1. LaMg5Ir2 (Immm): Meep, on r2SCAN dense-line contrast of the mask 94.1 %, mask's best-focus shift between two pitches 13.4 nm
2. Al2SbAs (P-4m2): DFT (r2SCAN) electronic contribution to the dielectric constant from r2SCAN 9.36
3. Hf2CuGe4 (Cmcm): r2SCAN+rVV10 magnetic moment per atom 0.0 Bohr magnetons per atom
4. Ge2TeS (P21/m): r2SCAN+rVV10 magnetic moment per atom 0.0 Bohr magnetons per atom
5. Ni2CuB (Cmcm): DFT (r2SCAN) mass per unit volume 8.45 g cm⁻³, ΔE vs. competing phases 85 meV per atom, E_coh 4.98 eV per atom, electronic DOS g(EF) 0.48 per eV per atom
6. Na2NpSe3 (C2/m): r2SCAN+rVV10 bulk modulus B 37 GPa
7. MnGe2Se4 (R-3m): hybrid DFT (HSE06) computed energy gap 0.0 eV
8. stillwellite-type BaBAsO5: DFT (r2SCAN) lattice thermal conductivity κa at 300 K from r2SCAN BTE calculations 0.83 W m-1 K-1, κ_lat,b (300 K, BTE, r2SCAN) 0.83 W m-1 K-1, r2SCAN BTE lattice thermal conductivity along c at 300 K 2.76 W m-1 K-1, phonon mean-free-path at a normalised accumulated thermal conductivity of 0.5 at 300 K (Peierls–Boltzmann equation, r²SCAN) 2.7 nm, isotope-pure κph at T = 300 K, averaged over directions (BTE, r2SCAN) 1.51 W m-1 K-1, four-phonon (4ph) share of scattering among the phonons responsible for heat transport at 300 K from the Peierls–Boltzmann equation in r2SCAN 28.1 %
9. Nd3TaO7 (Cmcm): r2SCAN+rVV10 V/N 14 A^3/atom; vs expt.: Nd3TaO7 (C2221): volume = 14.38 Å³/atom (298 K, diffraction)
10. Ac3Pt7Cu2 (R-3m): DFT (r2SCAN) width of the photon-energy interval showing hyperbolic behaviour 0.00 eV, CIELAB chroma 5, lightness in CIE L*a*b* colour space 80, a* (+ red, − green) -1, b* (yellowness/blueness) 5, minimum plasma energy over polarizations 2.83 eV
11. Mg2CdTe3 (Cc): HSEsol computed Eg^dir 2.64 eV, computed band gap in the presence of spin-orbit coupling 2.35 eV, mass per unit volume 4.51 g cm⁻³, ΔE vs. competing phases 2 meV per atom
12. (312)-oriented K2CuCl5 surface (I4mm): r2SCAN+rVV10 (remark: may be polar) E_surf 0.3 J m-2